When CaGaSnH (P3m1) is measured, the volume is 20.68 Å³/atom (diffraction). Within PBE, CaGaSnH (P3m1) is found to have an average volume per atom of 21 Å3/atom.

In experiments on unstrained GaAs (F-43m), the volume is 22.59 Å³/atom (diffraction). Within LDA, 2H-gallium arsenide (-1.2% equibiaxial strain in (0001)) is found to have an average volume per atom of 22 Å3/atom.

In experiments on Sr2CuO3 (Immm), the volume is 14.54 Å³/atom (diffraction). Within PBEsol, distrontium cuprate (Immm) is found to have an average volume per atom of 14 Å3/atom.

In the lab, BN (F-43m) shows a volume of 5.91 Å³/atom (diffraction). w-boron nitride (P63mc) was studied in rev-vdW-DF2, where its average volume per atom equals 6 Å3/atom.

WMoN2 (Pmm2) (+4.5% equibiaxial strain in (010)) was studied in PBE, where its average volume per atom equals 11 Å3/atom.

Hg2SeTe (P-4m2) was studied in PBEsol, where its average volume per atom equals 32 Å3/atom.

Within PET-OMat-S (machine-learned potential), LiAuCl2 (P3m1) is found to have an average volume per atom of 24 Å3/atom.

Experimentally, ScN (Fm-3m) at ambient pressure has a volume of 10.94 Å³/atom (diffraction). Within PET-OMAD-S (machine-learned potential), scandium nitride (P63/mmc) (10 GPa) is found to have an average volume per atom of 12 Å3/atom.

MgCdTe2 (P3m1) was studied in vdW-DF, where its average volume per atom equals 36 Å3/atom.

Hg2PbSnS4 (Cmmm) was studied in LDA, where its average volume per atom equals 22 Å3/atom.

Ga2TeSe (P-6m2) was studied in r2SCAN+D3(BJ), where its average volume per atom equals 27 Å3/atom.

Within PET-OMat-S (machine-learned potential), PtPdSnSi (Pmc21) is found to have an average volume per atom of 18 Å3/atom.

Re2SSe3 (P3m1) was studied in PBE+D3(BJ), where its average volume per atom equals 18 Å3/atom.

Within r2SCAN+D3(BJ), ruthenium tetroxide (C2/c) (+1.5% equibiaxial strain in (100)) is found to have an average volume per atom of 15 Å3/atom.

WSSe (P-3m1) was studied in optB88-vdW, where its average volume per atom equals 20 Å3/atom.

Zn2Ga3AlO8 (R-3m) (+0.75% equibiaxial strain in (0001)) was studied in PBEsol, where its average volume per atom equals 10 Å3/atom.

PbSn4S5 (I4/mmm) was studied in PBEsol, where its average volume per atom equals 24 Å3/atom.

Ag2Ga2TeSe3 (Fmm2) was studied in MACE-MPA-0 (machine-learned potential), where its average volume per atom equals 27 Å3/atom.

TaNb6P7 (R-3m) was studied in PBE, where its average volume per atom equals 16 Å3/atom.

As measured, BaSi2 (P6/mmm) has a volume of 26.87 Å³/atom (diffraction). barium disilicide (P6/mmm) was studied in PET-OMAD-S (machine-learned potential), where its average volume per atom equals 24 Å3/atom.

When Rb2S (Fm-3m) at ambient pressure is measured, the volume is 37.31 Å³/atom (diffraction). antifluorite rubidium sulfide (Fm-3m) (3 GPa) was studied in PBE, where its average volume per atom equals 35 Å3/atom.

Within PBE+D3(BJ), VTaSe4 (P-6m2) is found to have an average volume per atom of 20 Å3/atom.

In experiments on unstrained AlAs (F-43m), the volume is 22.67 Å³/atom (diffraction). Within r2SCAN, aluminum arsenide (uniaxial strain ∥ [001]: +3%) is found to have an average volume per atom of 23 Å3/atom.

In experiments on MoP (P-6m2), the volume is 14.35 Å³/atom (diffraction). MoP (P63/mmc) was studied in PET-OMat-S (machine-learned potential), where its average volume per atom equals 15 Å3/atom.

As measured, NiSi2 (Fm-3m) has a volume of 13.17 Å³/atom (diffraction). Within MACE-MPA-0 (machine-learned potential), nickel disilicide (Fm-3m) is found to have an average volume per atom of 13 Å3/atom.

Cd3BiNAs2 (P-6m2) (4.5 GPa) was studied in LDA, where its average volume per atom equals 24 Å3/atom.

Zr2GeSiO8 (Cmmm) was studied in MACE-MPA-0 (machine-learned potential), where its average volume per atom equals 11 Å3/atom.

Within r2SCAN, HfZrTi2O8 (C2/m) (+1% equibiaxial strain in (100)) is found to have an average volume per atom of 12 Å3/atom.

Within PBE, TiWO5 (Pmn21) (uniaxial strain ∥ [010]: -2%) is found to have an average volume per atom of 13 Å3/atom.

SnReO5 (I4mm) (1.5 GPa) was studied in PET-OMat-S (machine-learned potential), where its average volume per atom equals 18 Å3/atom.

LaYO3 (P-3m1) (+2.4% biaxial strain in the (0001) plane) was studied in LDA, where its average volume per atom equals 14 Å3/atom.

Ba3Mn2MoO9 (P63/mmc) was studied in PBE+U, where its average volume per atom equals 14 Å3/atom.